First-principles data

When monoclinic GeSe (space group C2/m, No. 12) is calculated with rev-vdW-DF2, the volume is 24.9 A^3/atom. When GeSe (Pnma) is measured, the volume is 22.91 Å³/atom (diffraction).
We ran SevenNet-0 (machine-learned potential) on tetragonal EuZnSbF (space group P4/nmm, No. 129) and found that its volume is 21.5 A^3/atom.
When Sc4CuAg5 (space group Cmmm) is calculated with hybrid DFT (HSE06), the volume is 19.0 A^3/atom.
We ran MACE-MPA-0 (machine-learned potential) on orthorhombic InGa2N2As (space group Imm2, No. 44) (remark: doubtful: it relaxed to a cell whose proportions differ from the given one's by over 8%) and found that its volume is 16.4 A^3/atom.
When tetragonal K2CuBrCl6 (space group I4/mmm, No. 139) is calculated with MACE-MPA-0 (machine-learned potential), the volume is 30.9 A^3/atom.
We ran rMS-RPBEl on Ga4PBi2Sb (space group P-42m) and found that its volume is 28.4 A^3/atom.
We ran DFT (PBEsol) on BaAu3Tl3 (space group Pmmn) and found that its volume is 25.3 A^3/atom.
We ran PET-OMat-S (machine-learned potential) on monoclinic RbCaVI4Cl2 (space group C2, No. 5) and found that its volume is 41.0 A^3/atom.
When NiPdIr4Si4 (space group C2/m) is calculated with hybrid DFT (HSE06), the volume is 13.8 A^3/atom.
When TaPt4 (space group I4/m) is calculated with EAM (force field), the volume is 15.7 A^3/atom.
When orthorhombic Hf5TaRu6 intermetallic (space group Immm, No. 71) is calculated with PET-MAD-S 1.6 (machine-learned potential), the volume is 16.8 A^3/atom.
We ran DFT (r2SCAN) on orthorhombic HfTiNi intermetallic (space group Pnma, No. 62) and found that its volume is 16.4 A^3/atom.